trigonal Se (P3121): calculated and measured properties

### Electron mobility at 300 K
| source | value | notes |
|---|---|---|
| PBEsol on HSE06 bands + SOC | 292.9 cm²/(V s) | calculated |
| lab | 2 cm²/(V s) | 293 K |

### Highest zone-center phonon (calculated without LO-TO splitting)
| source | value | notes |
|---|---|---|
| r2SCAN+rVV10 | 229.9 cm⁻¹ | calculated |
| MACE-MPA-0 (machine-learned potential) | 221.2 cm⁻¹ | calculated |
| TPSS | 220.6 cm⁻¹ | calculated |
| RPBE+D3 | 226.3 cm⁻¹ | calculated |
| rev-vdW-DF2 | 197 cm⁻¹ | calculated |
| DFT-r2SCAN | 243.2 cm⁻¹ | calculated |
| r2SCAN+D3(BJ) | 234.3 cm⁻¹ | calculated |
| PET-MAD-S 1.6+D3(BJ) (machine-learned potential) | 220.9 cm⁻¹ | calculated |
| rSCAN | 242.4 cm⁻¹ | calculated |
| DFT-PBE | 226.3 cm⁻¹ | calculated |
| LAK | 256.8 cm⁻¹ | calculated |
| HSE06+D3 | 264.8 cm⁻¹ | calculated |
| MS2 | 249.4 cm⁻¹ | calculated |
| rVV10 | 192.9 cm⁻¹ | calculated |
| lab | 237 cm⁻¹ | trigonal, A1 Raman |
| lab | 29.5 meV, or 238 cm⁻¹ | trigonal, A1 mode, Raman |
| lab | 236 cm⁻¹ | chain-structured selenium, powder, Raman spectroscopy |

### Lattice thermal conductivity at 300 K
| source | value | notes |
|---|---|---|
| r2SCAN+D3(BJ) | 2.092 W/(m K) | calculated |
| rVV10 | 2.657 W/(m K) | calculated |
| r2SCAN+rVV10 | 2.3 W/(m K) | calculated |
| PET-OMat-S+D3(BJ) (machine-learned potential) | 2.799 W/(m K) | calculated |
| PET-MAD-S 1.6+D3(BJ) (machine-learned potential) | 1.357 W/(m K) | calculated |
| rev-vdW-DF2 | 2.736 W/(m K) | calculated |
| lab | 2.04 W/(m K) | thermal conductivity, 300 K |
| lab | 0.02 W/(cm K), or 2 W/(m K) | thermal conductivity, hexagonal, 300 K |
| lab | 2.1 W/(m K) | thermal conductivity, hexagonal, polycrystal, 298 K |

### Shear modulus
| source | value | notes |
|---|---|---|
| MACE-MPA-0 (machine-learned potential) | 5.09 GPa | calculated |
| LAK | 8.08 GPa | calculated |
| PET-OMat-S (machine-learned potential) | 6.23 GPa | calculated |
| PET-MAD-S 1.6+D3(BJ) (machine-learned potential) | 8.03 GPa | calculated |
| PET-OMat-S+D3(BJ) (machine-learned potential) | 14.79 GPa | calculated |
| DFT-PBE | 6.5 GPa | calculated |
| MS2 | 6.56 GPa | calculated |
| r2SCAN+rVV10 | 11 GPa | calculated |
| MACE-MPA-0+D3(BJ) (machine-learned potential) | 7.23 GPa | calculated |
| rev-vdW-DF2 | 15.8 GPa | calculated |
| PET-MAD-S 1.6 (machine-learned potential) | 4.65 GPa | calculated |
| DFT-r2SCAN | 8 GPa | calculated |
| r2SCAN+D3(BJ) | 10.9 GPa | calculated |
| lab | 6.6 GPa | trigonal gray, polycrystal |

### Hole mobility at 300 K
| source | value | notes |
|---|---|---|
| PBEsol on HSE06 bands + SOC | 47.62 cm²/(V s) | calculated |
| lab | 5 cm²/(V s) | gray, 298 K |
| lab | 0.15 cm²/(V s) | trigonal, single crystal, 1e+14 carriers per cm³, 298 K, Hall mobility, approximate, thermally activated mobility, not lattice-limited, Hall effect and conductivity |

### Band gap
| source | value | notes |
|---|---|---|
| DD-r2SCANH with spin-orbit coupling | 1.52 eV | calculated |
| PBEsol+D3(BJ)+SOC | 0.93 eV | calculated |
| DFT-HSE06 | 1.62 eV | calculated |
| DFT-r2SCAN | 1.26 eV | calculated |
| PBEsol+SOC | 0.88 eV | calculated |
| DFT-PBEsol | 0.91 eV | calculated |
| GW (G0W0 from PBE) | 1.71 eV | calculated |
| MS2 | 1.54 eV | calculated |
| GLLB-SC | 1.53 eV | calculated |
| GW (G0W0 from HSE06) | 1.91 eV | calculated |
| GW (G0W0 from r2SCAN) | 1.66 eV | calculated |
| r2SCAN+D3(BJ) | 1.11 eV | calculated |
| DFT (LDA) | 0.77 eV | calculated |
| DFT-PBE | 1.00 eV | calculated |
| lab | 1.8 eV | 298 K |
| lab | 1.86 eV | - |
| lab | 1.79 eV | hexagonal (grey, metallic), 300 K |

### Static dielectric constant
| source | value | notes |
|---|---|---|
| r2SCAN and r2SCAN+rVV10 | 11.8 | calculated |
| lab | 8.5 | hexagonal (grey, metallic), at 3.3 cm wavelength |

### Longitudinal speed of sound
| source | value | notes |
|---|---|---|
| r2SCAN+rVV10 | 2.72 km/s | calculated |
| PET-MAD-S 1.6+D3(BJ) (machine-learned potential) | 2.219 km/s | calculated |
| DFT-r2SCAN | 2.333 km/s | calculated |
| PET-MAD-S 1.6 (machine-learned potential) | 1.822 km/s | calculated |
| DFT-PBE | 2.117 km/s | calculated |
| LAK | 2.58 km/s | calculated |
| PET-OMat-S (machine-learned potential) | 1.951 km/s | calculated |
| lab | 3350 m/s, or 3.35 km/s | 293 K |

### C44
| source | value | notes |
|---|---|---|
| r2SCAN+rVV10 and r2SCAN | 22.7 GPa | calculated |
| PET-OMat-S+D3(BJ) (machine-learned potential) | 29.98 GPa | calculated |
| MS2 | 12.94 GPa | calculated |
| PET-MAD-S 1.6+D3(BJ) (machine-learned potential) | 15.13 GPa | calculated |
| DFT-PBE | 12.09 GPa | calculated |
| LAK | 11.29 GPa | calculated |
| r2SCAN+rVV10 | 23 GPa | calculated |
| PET-MAD-S 1.6 (machine-learned potential) | 7.29 GPa | calculated |
| DFT-r2SCAN | 14.22 GPa | calculated |
| PET-OMat-S (machine-learned potential) | 10.9 GPa | calculated |
| lab | 14.9 GPa | hexagonal, single crystal, 300 K |
| lab | 18.3 GPa | single crystal |
| lab | 14.8 GPa | trigonal, single crystal, 298 K |

### C13
| source | value | notes |
|---|---|---|
| DFT-r2SCAN | 13.83 GPa | calculated |
| PET-MAD-S 1.6 (machine-learned potential) | 6.34 GPa | calculated |
| PET-OMat-S (machine-learned potential) | 5.61 GPa | calculated |
| PET-MAD-S 1.6+D3(BJ) (machine-learned potential) | 8.78 GPa | calculated |
| MS2 | 10.69 GPa | calculated |
| DFT-PBE | 9.39 GPa | calculated |
| r2SCAN+rVV10 | 21.2 GPa | calculated |
| LAK | 14.03 GPa | calculated |
| PET-OMat-S+D3(BJ) (machine-learned potential) | 22.34 GPa | calculated |
| r2SCAN+rVV10 and r2SCAN | 21.4 GPa | calculated |
| lab | 26.2 GPa | hexagonal, single crystal, 300 K |
| lab | 25.2 GPa | trigonal, single crystal, 298 K |